Calculated properties

tetragonal Nb2Cr2Ni2C (niobium chromium nickel carbide) (I-4m2) by PBE → average volume per atom 13 Å³/atom
rhombohedral Na2Ba6TaBiO12 (R-3) by MACE-MPA-0+D3(BJ) (machine-learned potential) → average volume per atom 17 Å³/atom
monoclinic RuNiGe2 (ruthenium nickel germanide) (P21/m), +1.2% (001) biaxial strain by rSCAN → average volume per atom 14 Å³/atom
monoclinic RuFeS4 (ruthenium iron sulfide) (P2/m), +0.5% (010) biaxial strain by PBEsol → average volume per atom 14 Å³/atom
layered lithium vanadium disulfide by PBEsol → average volume per atom 14 Å³/atom; vs lab value: volume = 15.19 Å³/atom (diffraction)
GaVS2Se2 (P2/m) by PBE+D3(BJ) → average volume per atom 19 Å³/atom
BiSbO4 (P-1), at 5 GPa by PBEsol → average volume per atom 13 Å³/atom; vs lab value: BiSbO4 (C2/c) at ambient pressure: volume = 12.86 Å³/atom (293 K, diffraction)
tetragonal CaSc2Si2 (calcium scandium silicide) (P4mm) by PBEsol → average volume per atom 29 Å³/atom